Simulation summary

At the PBE+D3 level, CaMg2Bi2 (P-3m1, No. 164) shows a unit-cell parameter a of 4.715 angstrom and a c-axis length of 7.570 angstrom. When CaMg2Bi2 (P-3m1) is measured, a = 4.724 Å (trigonal CaAl2Si2-type, 300 K, powder XRD).